First-principles data

[HSE06] rock-salt InP, under biaxial strain of -1% in the (110) plane (remark: without LO-TO splitting): top optical phonon = 177 cm-1; vs experimental value: unstrained InP (zinc blende (B3), F-43m): highest zone-centre phonon 306.9 cm⁻¹ (confocal micro-Raman)
[PBEsol] AlBN₂ (space group Pmc2₁), P = 4 GPa (remark: without LO-TO splitting): top optical phonon = 1022 cm-1
[HSE06] BiScS₃ (space group R3c) (remark: without LO-TO splitting): top optical phonon = 343 cm-1
[r²SCAN] double perovskite NbLa₂LiO₆, biaxially strained by +1% in the (001) plane, cell otherwise fixed (remark: without LO-TO splitting): top optical phonon = 706 cm-1
[PBEsol] Rh₃Ru (space group Pmmm) (remark: without LO-TO splitting): top optical phonon = 234 cm-1
[MACE-MPA-0+D3(BJ) (machine-learned potential)] Se₂O (space group C2) (remark: without LO-TO splitting): top optical phonon = 455 cm-1
[BEEF-vdW] AlIn₃As₂Sb₂ (space group Cmm2), uniaxially strained by +0.5% along [010] (remark: doubtful: differences from other cells or methods may come from unequal k-meshes, smearings or other settings; without LO-TO splitting): top optical phonon = 290 cm-1
[PBEsol] MgSc2GeO6 (space group P-3m1) (remark: without LO-TO splitting): top optical phonon = 773 cm-1
[SevenNet-l3i5 (machine-learned potential)] Ag₃ZnPt₄La₂ (space group C222), under biaxial strain of -1% in the (100) plane (remark: without LO-TO splitting): top optical phonon = 180 cm-1
[r²SCAN] Zn₂MgS₃ (space group Imm2) (remark: without LO-TO splitting): top optical phonon = 363 cm-1
[PBEsol] AuCrSe2 (space group R3m) (remark: without LO-TO splitting): top optical phonon = 275 cm-1
[MACE-MPA-0 (machine-learned potential)] α-FeBiO₃ (remark: without LO-TO splitting): top optical phonon = 558 cm-1; vs experimental value: highest zone-centre phonon 525 cm⁻¹ (rhombohedral R3c, bulk sample, E mode, Raman spectroscopy)
[PBEsol] Sr2TlIO6 (space group R3) (remark: without LO-TO splitting): top optical phonon = 645 cm-1
[PBEsol] AgPtMg₂ (space group P4/mmm) (remark: without LO-TO splitting): top optical phonon = 289 cm-1
[PBEsol] K3Bi3Te2SSe3 (space group Cm) (remark: without LO-TO splitting): top optical phonon = 194 cm-1
[PBEsol] InCuAg (space group I4mm), biaxially strained by -4.5% in the (100) plane, cell otherwise fixed (remark: without LO-TO splitting): top optical phonon = 202 cm-1
[SevenNet-l3i5+D3(BJ) (machine-learned potential)] PbNa₂K₂O₄ (space group C2/m) (remark: without LO-TO splitting): top optical phonon = 478 cm-1
[PET-MAD-S 1.6+D3(BJ) (machine-learned potential)] PtHfSi (space group F-43m) (remark: without LO-TO splitting): top optical phonon = 285 cm-1
[SevenNet-0+D3(BJ) (machine-learned potential)] CuSiO₃ (space group Pmma), under biaxial strain of -1% in the (001) plane (remark: not the ground state; without LO-TO splitting): top optical phonon = 913 cm-1
[PET-OMat-S (machine-learned potential)] NiMo₂ (space group I4/mcm) (remark: without LO-TO splitting): top optical phonon = 330 cm-1
[HSE12s] Mn2N (space group P63/mmc), +3.6% biaxial strain in the (0001) plane, other dimensions held (remark: without LO-TO splitting): top optical phonon = 609 cm-1
[PBEsol] Al2Ge2O7 (space group C2/m) (remark: without LO-TO splitting): top optical phonon = 1101 cm-1
[MACE-MPA-0+D3(BJ) (machine-learned potential)] kesterite ZnCu₂GeS₄, biaxially strained by +3% in the (110) plane, cell otherwise fixed (remark: without LO-TO splitting): top optical phonon = 330 cm-1
[PBEsol] AlGa₂InAs₄ (space group C2/m) (remark: without LO-TO splitting): top optical phonon = 244 cm-1